Computed values

Task: estimate the PET-MAD-S 1.6 (machine-learned potential) result for LaCu5 [F-43m].
Answer: bulk modulus B 89 GPa

Q: What does EAM (force field) give for Ti$_4$MoCu$_3$ [P4/mmm]?
A: The volume per atom is 15.2 Å^3/atom.

Task: estimate the rVV10 result for C$_6$H$_2$B$_2$Cl$_2$Se$_4$ [P$\bar{1}$] (-1% isotropic strain within the (001) plane).
Answer: electron effective mass 1.09 m₀

Task: estimate the N12-SX result for Sr$_2$BiSbO$_6$ [R$\bar{3}$] (at 4 GPa).
Answer: calculated band-gap energy 3.59 eV

Task: estimate the PET-MAD-S 1.6 (machine-learned potential) result for Hg$_2$Cd$_3$SSe$_4$ [R3m].
Answer: enthalpy of formation -0.56 eV/atom

Task: estimate the DFT-HSE06 result for K$_2$AgBr$_7$ [I4/mmm].
Answer: enthalpy of formation -0.83 eV/atom

Task: estimate the DFT (LDA) result for BaOsF$_6$ [R$\bar{3}$m] (at 5 GPa).
Answer: magnetic moment per atom 0.25 μB per atom

Task: estimate the DFT-HSE06 result for Li4HfS4 [I-42m].
Answer: calculated band-gap energy 4.20 eV

Task: estimate the TASK result for ZrO2 [Pbcn].
Answer: calculated minimum direct energy gap 5.582 eV
As measured, ZrO2 (monoclinic, P21/c) has a smallest direct gap of 5.3 eV (electron energy loss spectroscopy).

Task: estimate the DFT-r2SCAN result for Zr2AuGa3 [R-3m] (+2.4% biaxial strain in the (11-20) plane).
Answer: electronic DOS in a window of about ±0.2 eV centered on the Fermi energy 0.506 states/eV per atom and average in-plane stress (σ$_{xx}$ + σ$_{yy}$)/2 (tensile > 0) 5.706 GPa

Task: estimate the DD-PBE0 result for Rb4WO5 [I4] (on the lattice of Cs4WO5).
Answer: calculated band-gap energy 5.36 eV

Task: estimate the DFT-HSE06 result for Ti$_2$NbMoSe$_8$ [Cm] (remark: doubtful: it includes the strain energy of another functional's geometry).
Answer: enthalpy of formation -0.96 eV/atom

Q: What does DFT-PBEsol give for Sr$_2$CN$_2$F$_2$ [P$\bar{3}$m1] (remark: doubtful)?
A: The reciprocal of the direction-averaged inverse hole effective mass is 6.041 m₀.

Task: estimate the PET-OMat-S (machine-learned potential) result for CrPt$_4$CoP [P4/mmm].
Answer: C$_{44}$ 62.89 GPa, Poisson's ratio (Hill) 0.320, longitudinal sound velocity v$_l$ (polycrystalline) 4.390 km/s, polycrystalline shear wave velocity 2.261 km/s and elastic Debye temperature θ$_D$ 308.0 K

Q: What does WC give for L10 CoPt (strained +3.38% in shear between [100] and [001])?
A: The magnetic moment per atom is 1.14 μB per atom.
Experiment gives unstrained CoPt (P4/mmm) a net moment of 1.2 μB/atom.

Task: estimate the r2SCAN+D4 result for C$_2$P$_4$O$_4$Se$_3$ [C2/c].
Answer: electron effective mass 1.00 m₀

Q: What does HSE06+D3 give for skippenite (Bi$_2$Se$_2$Te)?
A: The volume per atom is 30.9 Å^3/atom.
In the lab, it shows a volume of 29.43 Å³/atom (diffraction).

Task: estimate the GFN1-xTB (tight binding) result for TaIr$_7$ [Fm$\bar{3}$m] (remark: without LO-TO splitting).
Answer: highest optical phonon frequency at Γ 152 cm-1

Task: estimate the DFT-r2SCAN result for PbHg$_3$Te$_4$ [Amm2] (ordered, space group Amm2).
Answer: electronic DOS in a window of about ±0.4 eV centered on the Fermi energy 0.218 states/eV per atom

Q: What does DFT-PBEsol give for θ-Al2O3 [C2/m] (+2.4% uniaxial strain along [100])?
A: The reciprocal of the direction-averaged inverse hole effective mass is 4.045 m₀, the strain energy E$_s$ is 3.021 meV per atom and the uniaxial stress (+ tensile, − compressive) is 4.557 GPa.

Task: estimate the DFT-PBEsol result for Mg$_2$Hg$_2$S$_3$Te [R3m].
Answer: Voigt–Reuss–Hill shear modulus 14.13 GPa, Young's modulus E in the Hill approximation 38.84 GPa, C$_{11}$ 76.64 GPa, C$_{12}$ 43.11 GPa, C$_{13}$ 35.28 GPa and C$_{33}$ 81.13 GPa

Q: What does DFT-r2SCAN give for La$_4$PdPt$_3$Si$_4$ [Cc]?
A: The volume per atom is 22.3 Å^3/atom.

Task: estimate the N12 result for CsLaSTe [R3m] (-1.2% isotropic strain within the (0001) plane).
Answer: strain energy E$_s$ 2.375 meV per atom and average in-plane stress (σ$_{xx}$ + σ$_{yy}$)/2 (tensile > 0) -0.755 GPa

Task: estimate the LDA+U result for LuFeNO [P4/mmm].
Answer: electronic DOS in a window of about ±0.2 eV centered on the Fermi energy 0.479 states/eV per atom, average Fermi velocity 2.796 10⁵ m/s, spin polarisation in the vicinity of the Fermi level -99.85 % and maximum site-projected spin moment 3.656 μB

Task: estimate the DFT-r2SCAN result for Ta2B [I4/mcm] (+3% uniaxial strain along [100], other dimensions held).
Answer: average nearest-neighbor distance ⟨d$_{NN}$⟩ 2.473 Å, d$_{min}$(Ta–first shell) 2.491 Å and longest Ta–neighbour distance in the first coordination sphere 3.148 Å

Q: What does DFT-PBEsol give for FePdSb [P4/nmm]?
A: The enthalpy of formation is -0.16 eV/atom.

Task: estimate the optB86b-vdW result for Co$_3$Al$_3$Si [R$\bar{3}$m].
Answer: electronic DOS in a window of about ±0.2 eV centered on the Fermi energy 0.620 states/eV per atom, spin polarisation in the vicinity of the Fermi level -7.73 % and maximum site-projected spin moment 0.250 μB

Q: What does MACE-MPA-0 (machine-learned potential) give for Ti$_2$Co$_3$Al [P4/mmm]?
A: The min. optical phonon freq. at Γ (imag. as negative) is 126.5 cm-1.

Q: What does DFT-PBEsol give for GdLu$_5$N$_6$ [C2/m]?
A: The elastic Debye temperature θ$_D$ is 488.1 K.

Task: estimate the DFT-PBEsol result for Ag$_4$TeSe$_2$ [P1].
Answer: electronic DOS in a window of about ±0.4 eV centered on the Fermi energy 0.177 states/eV per atom

Task: estimate the MGGAC result for Au$_2$SnBi [P3m1] (at the lattice parameters of Cu$_2$SnBi).
Answer: electronic DOS in a window of about ±0.4 eV centered on the Fermi energy 0.324 states/eV per atom

Q: What does DFT-PBEsol give for Pb$_3$SnSeTe$_2$S [Pmm2] (+0.8% isotropic strain within the (001) plane)?
A: The strain energy E$_s$ is 1.016 meV per atom and the average in-plane stress (σ$_{xx}$ + σ$_{yy}$)/2 (tensile > 0) is 0.709 GPa.